Ba$_{2}$Y$_{2}$O$_{5}$ (P2$_{1}$/c, #14) by SevenNet-l3i5 (machine-learned potential) (remark: doubtful: the cell's symmetry or starting geometry may have kept it from a lower structure) → energy of formation -2.92 eV per atom
Zr$_{2}$Au$_{4}$Ag$_{3}$ (C2/m, #12) by AM05 (remark: doubtful: it includes the strain energy of another functional's geometry) → energy of formation -0.33 eV per atom
Ta$_{4}$CoNi$_{3}$Si$_{4}$ (Pmm2, #25) by PBEsol → energy of formation -0.30 eV per atom
Zn6NSbBi2 (Fm-3m) by PBEsol → energy of formation 0.32 eV per atom
Fe$_{5}$Co$_{3}$PtNi (P4mm, #99) by r2SCAN (remark: doubtful: it includes the strain energy of another functional's geometry) → energy of formation -0.14 eV per atom
Ti$_{2}$Ni$_{7}$ (C2/m, #12) by LAK (remark: doubtful: it includes the strain energy of another functional's geometry) → energy of formation -0.18 eV per atom
Ti$_{3}$Pb (I4/mmm, #139) by RPA@r2SCAN → energy of formation -0.11 eV per atom
Sr$_{3}$PbH$_{2}$ (Cmcm, #63) by rev-vdW-DF2 (remark: doubtful: it includes the strain energy of another functional's geometry) → energy of formation -0.60 eV per atom
Pb5C3Ge2 (P3m1) by WC (remark: doubtful: it includes the strain energy of another functional's geometry) → energy of formation 1.12 eV per atom
Tl2FeSnTe4 (I-42m) by PBEsol → energy of formation -0.09 eV per atom
alpha-lithium nitride by r2SCAN → energy of formation -0.49 eV per atom [experiment: formation enthalpy = -165 kJ/mol, or -0.427 eV/atom (298 K, Kubaschewski thermochemical tables)]
SrPdTl (P$\bar{6}$2m, #189) by r2SCAN → energy of formation -0.59 eV per atom